Computed values

HSE run on RbAc6P5Te2 in R-3m finished: theoretical E_g^dir = 0.87 eV, density ρ = 6.46 g cm⁻³, ΔE vs. competing phases = 27 meV per atom
HSE run on Rb2CdO2 in Pbcn finished: theoretical E_g^dir = 2.71 eV
HSE run on InGaO3 in R-3 finished: theoretical E_g^dir = 3.62 eV, theoretical E_g^SOC = 3.46 eV, density ρ = 6.97 g cm⁻³, ΔE vs. competing phases = 59 meV per atom [experiment: InGaO3 (β-Ga2O3 type, C2/m): band gap = 3.3 eV (approximate)]
HSE run on ErTaO4 in C2/c (remark: 4f levels left out) finished: theoretical E_g^dir = 5.91 eV
HSE run on CaCdGe2N4 in Pc finished: theoretical E_g^dir = 3.04 eV, theoretical E_g^SOC = 2.73 eV
HSE06+D3 run on C in Immm finished: theoretical E_g^dir = 1.57 eV, density ρ = 1.94 g cm⁻³, ΔE vs. competing phases = 428 meV per atom [experiment: density = 2.25 g/cm³ (3D-polymerized body-centred orthorhombic, phase C, polycrystal, quenched from 13 GPa, 670 K, direct density measurement); C (diamond, Fd-3m): smallest direct gap = 7.12 eV (natural diamond, onset of direct absorption, optical absorption)]
r²SCAN run on Na2BiNbO6 in R3 finished: theoretical E_g^dir = 2.07 eV
HSE run on Ba4Pb2Ga3Ta3O18 in Imm2 finished: theoretical E_g^dir = 5.45 eV, theoretical E_g^SOC = 4.94 eV
HSE run on Hg2TiTe4 in I-4 finished: theoretical E_g^dir = 1.39 eV
r2SCAN+U run on vanadium trioxide in C2/c finished: theoretical E_g^dir = 0.88 eV [experiment: band gap = 0.6 eV (at an unstated temperature)]
HSE run on NaBaSnSbO6 in F-43m finished: theoretical E_g^dir = 1.86 eV, density ρ = 6.35 g cm⁻³, ΔE vs. competing phases = 79 meV per atom
HSE run on AgMg2GaS4 in I-42m finished: theoretical E_g^dir = 3.33 eV, theoretical E_g^SOC = 3.25 eV
r2SCAN+U run on Ti3V2W(PO4)6 in R3 finished: theoretical E_g^dir = 0.96 eV, theoretical E_g^SOC = 0.95 eV
r²SCAN run on Cs3In2Sb3 in Cmcm finished: theoretical E_g^dir = 0.27 eV, theoretical E_g^SOC = 0.22 eV
HSE run on Dy2O2(CN2) in P-3m1 (remark: 4f levels left out) finished: theoretical E_g^dir = 5.18 eV
HSE run on Na3Lu4YAg2O10 in R-3m finished: theoretical E_g^dir = 4.53 eV
HSE run on NaCu3S2 in I-42d finished: theoretical E_g^dir = 2.13 eV
HSE run on YAG (yttrium aluminum garnet) finished: theoretical E_g^dir = 6.26 eV [experiment: band gap = 6.6 eV (garnet)]
HSE run on Ac2FeAlO6 in Fm-3m finished: theoretical E_g^dir = 3.59 eV
HSE run on Pb2AlNbO6 in Fm-3m finished: theoretical E_g^dir = 3.74 eV, theoretical E_g^SOC = 3.36 eV
r²SCAN run on rubidium auride in Pm-3m finished: theoretical E_g^dir = 1.92 eV
HSE run on LiGaTe2 in Pna21 finished: theoretical E_g^dir = 2.64 eV, theoretical E_g^SOC = 2.09 eV [experiment: LiGaTe2 (chalcopyrite, I-42d): band gap = 2.31 eV]
HSE run on CaSiP2 in P41212 finished: theoretical E_g^dir = 1.72 eV
HSE run on (VO)2P2O7 in Pbcn finished: theoretical E_g^dir = 3.63 eV